Calculated properties

Na2Zn2O3 in P21/c, -1.2% biaxial strain in the (100) plane by DFT-PBEsol -> volume per atom 12.6 Å³ per atom; vs experimental value: unstrained Na2Zn2O3 (P21/c): volume = 12.91 Å³/atom (diffraction)
iron palladium in Pm-3m, no. 221, P = 1.5 GPa by PET-OMat-S (machine-learned potential) (remark: not the ground state) -> volume per atom 14.0 Å³ per atom
ScAlN₂ in P-6m2, no. 187, in the InAlN₂ lattice by DFT-PBEsol -> calculated electronic band gap 1.36 eV
KNaAl₂Te₄ in I422, no. 97, -1.5% [001] uniaxial strain by DFT-PBEsol -> cell length a 8.342 Å, unit-cell parameter c 6.741 Å, calculated density 4.435 g/cc, mean nearest-neighbor separation 2.824 Å, shortest Te–neighbor distance in the first coordination shell 2.641 Å, maximum first-shell bond length around tellurium 2.641 Å
FePtPdNi in Cmmm, -0.75% biaxial strain in the (001) plane by EAM (force field) -> volume per atom 12.8 Å³ per atom
monoclinic hafnium oxide in P2₁/c, no. 14, -2% [001] uniaxial strain by DFT-PBEsol -> volume per atom 11.1 Å³ per atom; vs experimental value: unstrained HfO2 (P21/c): volume = 11.53 Å³/atom (diffraction)
Pb₂HfTiO₆ in P4/mmm, no. 123 by PBE+rVV10L+U -> calculated min. direct gap 2.288 eV
BaCdBiF in P4/nmm, no. 129, [001] axis strained by +2%, remaining dimensions unchanged by PET-MAD-S 1.6 (machine-learned potential) -> strain energy E_s 1.326 meV per atom, uniaxial stress (tension positive) 0.791 GPa
AuBr, sheet, -1% biaxial strain in its plane by DFT-r2SCAN -> strain energy E_s 0.685 meV per atom, average in-plane stress (tensile positive) -0.226 N/m
CdZn5OTe5 in P3m1 by PW91 -> calculated electronic band gap 0.00 eV
Li₆CoMnN₄ in I222, no. 23, under biaxial strain of -1.5% in the (001) plane by AM05 (remark: doubtful) -> average DOS within approximately ±0.4 eV of the Fermi level 0.386 states/eV per atom
Ta₄Co₇Ni in C2/m, no. 12 by PET-OMat-S (machine-learned potential) -> G_H 113.3 GPa, isotropic Young's modulus in the Voigt–Reuss–Hill (VRH) scheme 289.4 GPa, Poisson's ratio ν_H in the Hill approximation 0.277, speed of sound (longitudinal, polycrystalline) 5.298 km s⁻¹, aggregate shear-wave velocity V_S 2.945 km s⁻¹, θ_D from elastic constants 419.0 K
RuNiGeSi in P2₁/m, no. 11 by DFT-PBEsol -> volume per atom 13.4 Å³ per atom
InCu₂AuSn₂ in I4mm, no. 107, in the AgCu₂AuSn₂ lattice by LAK -> average DOS within approximately ±0.2 eV of the Fermi level 0.269 states/eV per atom
TiBiCo2O6 in R3 by PET-OMat-S (machine-learned potential) -> volume per atom 11.3 Å³ per atom
Co₃Cu₄ in R-3m, no. 166 by DFT (LDA) -> average DOS within approximately ±0.2 eV of the Fermi level 1.020 states/eV per atom, spin polarization near the Fermi level -59.39 %, largest local magnetic moment (spin contribution) 1.387 Bohr magnetons